Simulation summary

compound  space group  system  theory  remark  result  experiment
cubic Sc2CoCu  Fm-3m  -  r²SCAN+rVV10  -  maximum local magnetic moment 1.32 Bohr magnetons; magnetization 0.00 T; magnitude of the spin polarisation P at the Fermi energy 0.0 %; E(lowest non-FM order) − E(FM) -8 meV per magnetic atom  -
rhombohedral ErNb3C4  R-3m  -  r²SCAN with the coupling to phonons  -  linear specific heat coefficient at the r2SCAN level 14.58 mJ/(mol K²)  -
cubic antiperovskite Ni3ZnN  -  -  PBEsol, fully quasi-harmonic  -  fully quasi-harmonic average linear thermal expansivity at 300 K using the PBEsol functional 10.8 ×10⁻⁶ K⁻¹  -
hexagonal BaAuSi  P63/mmc  -  DFT (r2SCAN)  -  atomic volume 27.2 Å3/atom  -
SrAg2Sn2  I4/mmm  -  r²SCAN+rVV10  -  atomic volume 25.2 Å3/atom  volume = 25.58 Å³/atom (diffraction)
tetragonal YRu2Si2  I4/mmm  -  phonons alone in PBEsol, at 300 K  -  electronic mean free path ℓ at T = 300 K 8.7 nm  -
orthorhombic Li4GeO4  Cmcm  -  DFT (r2SCAN)  -  atomic volume 9.5 Å3/atom  volume = 9.60 Å³/atom (diffraction)
monoclinic In2O2(C4O4)  C2/m  -  r²SCAN+rVV10  -  atomic volume 12.1 Å3/atom  -
trigonal KAg3Se2  P-3m1  -  r²SCAN with independent particles and HSE06's gap, where absorption reaches 1 per μm  by direct transitions alone, 0.40 eV above the indirect gap  optical absorption edge taken at α = 1 μm⁻¹ 2.76 eV  -
hexagonal HfZr5  P-62m  -  a learned potential, quasi-harmonic to first order, on a structure that the potential relaxed and DFT didn't  -  linear thermal expansion coefficient αc at 300 K calculated with a machine learning interatomic potential 9.1 ×10⁻⁶ K⁻¹  -
hexagonal Zr2SnB  P63/mmc  -  a learned potential, quasi-harmonic to first order, on a structure that the potential relaxed and DFT didn't  -  MLIP-predicted CLTE at T = 300 K, averaged over the three axes 7.1 ×10⁻⁶ K⁻¹; mean linear thermal expansion coefficient from 300 to 1000 K predicted by a machine-learning potential 7.7 ×10⁻⁶ K⁻¹; Grüneisen γ (300 K, ML potential) 1.35; (∂P/∂T)_V at 300 K from a machine-learned interatomic potential 2.53 MPa/K; axial thermal expansivity along a at T = 300 K using a machine-learned force field 7.1 ×10⁻⁶ K⁻¹; MLIP-predicted axial thermal expansion coefficient αb at 300 K 7.1 ×10⁻⁶ K⁻¹  -
trigonal LaThN2Br  P3m1  temperature: 300  Boltzmann equation in r²SCAN  -  lattice thermal conductivity (κxx + κyy + κzz)/3 at 300 K (r2SCAN, BTE) 7.82 W m-1 K-1  -
TiO2-II  Pbcn  temperature: 300  Boltzmann equation in r²SCAN  -  mean phonon thermal conductivity at 300 K calculated with the r2SCAN functional 7.58 W m-1 K-1  TiO2 (rutile, P42/mnm): thermal conductivity = 6.69 W/(m K)
cubic K4Si3B3O12Cl  P-43n  -  r²SCAN+rVV10  -  mass density 2.60 g/cm^3; decomposition energy ΔEd (compound minus competing phases) 85 meV/atom; cohesive energy 5.81 eV/atom  -
tetragonal ordered LuOI0.5Br0.5  P4/nmm  -  rev-vdW-DF2  -  net spin moment 0.00 μB/atom  -
CsCuMnTe2  I-4m2  -  hybrid DFT (HSE06)  -  theoretical direct band gap 2.52 eV  -